Computed values

Within a calculation of effective masses (r2SCAN on HSE06's structure, without spin-orbit coupling), Na2GeTeO6 (space group No. 146) is found to have a mh* along the lightest direction of 13.66 m_0, a highest hole effective mass in any crystal direction of 34.36 m_0, an energy separation between the highest and second-highest valence bands at the VBM k-point of 0.16 eV, a closest approach in energy of the next band to the lowest conduction band in the vicinity of the CBM of 3.21 eV, a minimum VB1–VB2 splitting over states near the VBM of 0.01 eV and an energy of the lowest opposite-spin conduction state above the conduction band minimum of 0.00 eV. Cd2P2Se6 (space group R-3) was studied in a calculation of effective masses (r2SCAN on HSE06+D3's structure, without spin-orbit coupling), where its mh* along the lightest direction equals 0.71 m_0, its highest hole effective mass in any crystal direction equals 36.51 m_0, its energy separation between the highest and second-highest valence bands at the VBM k-point equals 0.41 eV, its closest approach in energy of the next band to the lowest conduction band in the vicinity of the CBM equals 0.80 eV, its minimum VB1–VB2 splitting over states near the VBM equals 0.16 eV and its energy of the lowest opposite-spin conduction state above the conduction band minimum equals 0.00 eV. GeSi2N4 (space group No. 11) was studied in a calculation of effective masses (r2SCAN on HSE06's structure, without spin-orbit coupling), where its mh* along the lightest direction equals 1.06 m_0, its highest hole effective mass in any crystal direction equals 2.29 m_0, its energy separation between the highest and second-highest valence bands at the VBM k-point equals 0.92 eV, its smallest r²SCAN direct gap between the first and second conduction bands near the band edge equals 0.27 eV and its minimum VB1–VB2 splitting over states near the VBM equals 0.37 eV. Within a calculation of effective masses (r2SCAN on HSE06's structure, without spin-orbit coupling), CaCdSn2O6 (space group Imm2) is found to have a mh* along the lightest direction of 1.83 m_0, a highest hole effective mass in any crystal direction of 10.09 m_0, an energy separation between the highest and second-highest valence bands at the VBM k-point of 0.32 eV, a smallest r²SCAN direct gap between the first and second conduction bands near the band edge of 2.88 eV and a minimum VB1–VB2 splitting over states near the VBM of 0.02 eV. Within a calculation of effective masses (r2SCAN on HSE06's structure, without spin-orbit coupling), beta-CuI (space group No. 164) is found to have a mh* along the lightest direction of 1.62 m_0, a highest hole effective mass in any crystal direction of 20.09 m_0, an energy separation between the highest and second-highest valence bands at the VBM k-point of 0.00 eV, a closest approach in energy of the next band to the lowest conduction band in the vicinity of the CBM of 0.77 eV, a minimum VB1–VB2 splitting over states near the VBM of 0.00 eV and a larger of the average electron and hole effective masses in r2SCAN of 2.33 m_0. As measured, CuI (F-43m) has a hole mass of 1.4 m_e (from emission band temperature shift, exciton-electron collision emission). AcZn3N3 (space group No. 148) was studied in a calculation of effective masses (r2SCAN on HSE06's structure, without spin-orbit coupling), where its mh* along the lightest direction equals 1.15 m_0, its highest hole effective mass in any crystal direction equals 2.62 m_0, its energy separation between the highest and second-highest valence bands at the VBM k-point equals 0.17 eV, its closest approach in energy of the next band to the lowest conduction band in the vicinity of the CBM equals 2.08 eV, its minimum VB1–VB2 splitting over states near the VBM equals 0.00 eV and its larger of the average electron and hole effective masses in r2SCAN equals 1.42 m_0. MgZnTiO4 (space group Imma) was studied in a calculation of effective masses (r2SCAN on HSE06's structure, without spin-orbit coupling), where its mh* along the lightest direction equals 1.36 m_0, its highest hole effective mass in any crystal direction equals 2.93 m_0, its energy separation between the highest and second-highest valence bands at the VBM k-point equals 0.06 eV, its closest approach in energy of the next band to the lowest conduction band in the vicinity of the CBM equals 0.61 eV and its minimum VB1–VB2 splitting over states near the VBM equals 0.00 eV. Cd3SiO5 (space group No. 215) was studied in a calculation of effective masses (r2SCAN on HSE06's structure, without spin-orbit coupling), where its mh* along the lightest direction equals 1.53 m_0, its highest hole effective mass in any crystal direction equals 1.53 m_0, its energy separation between the highest and second-highest valence bands at the VBM k-point equals 0.00 eV, its closest approach in energy of the next band to the lowest conduction band in the vicinity of the CBM equals 5.00 eV and its minimum VB1–VB2 splitting over states near the VBM equals 0.00 eV. MgIn2Se4 (space group No. 166) was studied in a calculation of effective masses (r2SCAN on HSE06's structure, without spin-orbit coupling), where its mh* along the lightest direction equals 1.68 m_0, its energy separation between the highest and second-highest valence bands at the VBM k-point equals 0.29 eV, its closest approach in energy of the next band to the lowest conduction band in the vicinity of the CBM equals 0.69 eV, its minimum VB1–VB2 splitting over states near the VBM equals 0.00 eV and its larger of the average electron and hole effective masses in r2SCAN equals 2.52 m_0. BiSbO2I2 (space group Pmma) was studied in r2SCAN+D4, where its mh* along the lightest direction equals 0.59 m_0, its highest hole effective mass in any crystal direction equals 20.25 m_0, its energy separation between the highest and second-highest valence bands at the VBM k-point equals 0.04 eV and its average in-plane electron effective mass equals 0.22 m_0. Within a calculation of effective masses (r2SCAN on HSE06's structure, without spin-orbit coupling), Li2TlAlS4 (space group No. 82) is found to have a mh* along the lightest direction of 1.26 m_0, a highest hole effective mass in any crystal direction of 1.64 m_0, an energy separation between the highest and second-highest valence bands at the VBM k-point of 0.00 eV, a smallest r²SCAN direct gap between the first and second conduction bands near the band edge of 1.77 eV, a minimum VB1–VB2 splitting over states near the VBM of 0.00 eV and an energy of the lowest opposite-spin conduction state above the conduction band minimum of 0.00 eV. Within r2SCAN, Tl4V2O7 (space group No. 166) is found to have a mh* along the lightest direction of 0.48 m_0, a highest hole effective mass in any crystal direction of 4.11 m_0, a valence-band DOS effective mass of 0.81 m_0, an energy separation between the highest and second-highest valence bands at the VBM k-point of 0.54 eV, a minimum VB1–VB2 splitting over states near the VBM of 0.44 eV and an energy separation between the VBM and the opposite-spin valence band edge of 0.00 eV. Na6SnO5 (space group No. 107) was studied in a calculation of effective masses (r2SCAN on HSE06's structure, without spin-orbit coupling), where its mh* along the lightest direction equals 3.32 m_0, its highest hole effective mass in any crystal direction equals 9.75 m_0, its energy separation between the highest and second-highest valence bands at the VBM k-point equals 0.57 eV, its closest approach in energy of the next band to the lowest conduction band in the vicinity of the CBM equals 3.93 eV, its minimum VB1–VB2 splitting over states near the VBM equals 0.41 eV and its energy of the lowest opposite-spin conduction state above the conduction band minimum equals 0.00 eV. Sn2SeBr2 (space group No. 166) was studied in a calculation of effective masses (r2SCAN on HSE06+D3's structure, without spin-orbit coupling), where its mh* along the lightest direction equals 0.37 m_0, its highest hole effective mass in any crystal direction equals 0.52 m_0, its energy separation between the highest and second-highest valence bands at the VBM k-point equals 2.15 eV, its closest approach in energy of the next band to the lowest conduction band in the vicinity of the CBM equals 1.15 eV and its minimum VB1–VB2 splitting over states near the VBM equals 1.80 eV. Within a calculation of effective masses (r2SCAN on HSE06's structure, without spin-orbit coupling), Tl4WO5 (space group I4) is found to have a mh* along the lightest direction of 0.99 m_0, a highest hole effective mass in any crystal direction of 1.41 m_0, an energy separation between the highest and second-highest valence bands at the VBM k-point of 0.75 eV, a closest approach in energy of the next band to the lowest conduction band in the vicinity of the CBM of 0.36 eV and a minimum VB1–VB2 splitting over states near the VBM of 0.53 eV. MoS2 (space group P63/mmc) was studied in a calculation of effective masses (r2SCAN on HSE06+D3's structure, without spin-orbit coupling), where its mh* along the lightest direction equals 0.58 m_0, its highest hole effective mass in any crystal direction equals 0.93 m_0, its energy separation between the highest and second-highest valence bands at the VBM k-point equals 1.22 eV, its closest approach in energy of the next band to the lowest conduction band in the vicinity of the CBM equals 0.70 eV and its minimum VB1–VB2 splitting over states near the VBM equals 0.60 eV. As measured, MoS2 (P63/mmc) has a hole mass of 0.8 m_e (2H, in the basal plane, 20 K, ARPES). Within r2SCAN, CsGaSe2 (space group No. 15) is found to have a mh* along the lightest direction of 1.42 m_0, a highest hole effective mass in any crystal direction of 20.52 m_0, a valence-band DOS effective mass of 3.43 m_0, an energy separation between the highest and second-highest valence bands at the VBM k-point of 0.28 eV, a minimum VB1–VB2 splitting over states near the VBM of 0.12 eV and an energy separation between the VBM and the opposite-spin valence band edge of 0.00 eV. Within a calculation of effective masses (r2SCAN on HSE06's structure, without spin-orbit coupling), otavite (CdCO3) is found to have a mh* along the lightest direction of 1.52 m_0, a highest hole effective mass in any crystal direction of 3.56 m_0, an energy separation between the highest and second-highest valence bands at the VBM k-point of 0.74 eV, a smallest r²SCAN direct gap between the first and second conduction bands near the band edge of 1.37 eV, a minimum VB1–VB2 splitting over states near the VBM of 0.28 eV and an energy of the lowest opposite-spin conduction state above the conduction band minimum of 0.00 eV. Within a calculation of effective masses (r2SCAN on HSE06+D3's structure, without spin-orbit coupling), AsI3 (space group No. 148) is found to have a mh* along the lightest direction of 1.51 m_0, a highest hole effective mass in any crystal direction of 1.75 m_0, an energy separation between the highest and second-highest valence bands at the VBM k-point of 0.38 eV, a closest approach in energy of the next band to the lowest conduction band in the vicinity of the CBM of 0.01 eV, a minimum VB1–VB2 splitting over states near the VBM of 0.07 eV and a larger of the average electron and hole effective masses in r2SCAN of 1.59 m_0. Cs2YInH6 (space group No. 225) was studied in a calculation of effective masses (r2SCAN on HSE06's structure, without spin-orbit coupling), where its mh* along the lightest direction equals 0.62 m_0, its highest hole effective mass in any crystal direction equals 0.62 m_0, its energy separation between the highest and second-highest valence bands at the VBM k-point equals 1.93 eV, its closest approach in energy of the next band to the lowest conduction band in the vicinity of the CBM equals 0.68 eV, its minimum VB1–VB2 splitting over states near the VBM equals 1.83 eV and its larger of the average electron and hole effective masses in r2SCAN equals 0.72 m_0. Within a calculation of effective masses (r2SCAN on HSE06's structure, without spin-orbit coupling), Li2ThAs2 (space group No. 164) is found to have a mh* along the lightest direction of 0.64 m_0, a highest hole effective mass in any crystal direction of 1.02 m_0, an energy separation between the highest and second-highest valence bands at the VBM k-point of 0.00 eV, a closest approach in energy of the next band to the lowest conduction band in the vicinity of the CBM of 0.95 eV, a minimum VB1–VB2 splitting over states near the VBM of 0.00 eV and a larger of the average electron and hole effective masses in r2SCAN of 0.73 m_0. Mg3TeO6 (space group No. 146) was studied in a calculation of effective masses (r2SCAN on HSE06's structure, without spin-orbit coupling), where its mh* along the lightest direction equals 6.88 m_0, its highest hole effective mass in any crystal direction equals 7.62 m_0, its energy separation between the highest and second-highest valence bands at the VBM k-point equals 0.15 eV, its closest approach in energy of the next band to the lowest conduction band in the vicinity of the CBM equals 4.40 eV and its minimum VB1–VB2 splitting over states near the VBM equals 0.00 eV. TlAlSe2 (space group I4/mcm) was studied in a calculation of effective masses (r2SCAN on HSE06+D3's structure, without spin-orbit coupling), where its mh* along the lightest direction equals 0.35 m_0, its highest hole effective mass in any crystal direction equals 4.89 m_0, its energy separation between the highest and second-highest valence bands at the VBM k-point equals 0.82 eV, its closest approach in energy of the next band to the lowest conduction band in the vicinity of the CBM equals 2.80 eV, its minimum VB1–VB2 splitting over states near the VBM equals 0.65 eV and its larger of the average electron and hole effective masses in r2SCAN equals 0.51 m_0. Within a calculation of effective masses (r2SCAN on HSE06's structure, without spin-orbit coupling), half-Heusler LiMgSb is found to have a mh* along the lightest direction of 0.47 m_0, a highest hole effective mass in any crystal direction of 0.47 m_0, an energy separation between the highest and second-highest valence bands at the VBM k-point of 0.00 eV, a closest approach in energy of the next band to the lowest conduction band in the vicinity of the CBM of 0.92 eV, a minimum VB1–VB2 splitting over states near the VBM of 0.00 eV and a larger of the average electron and hole effective masses in r2SCAN of 0.47 m_0.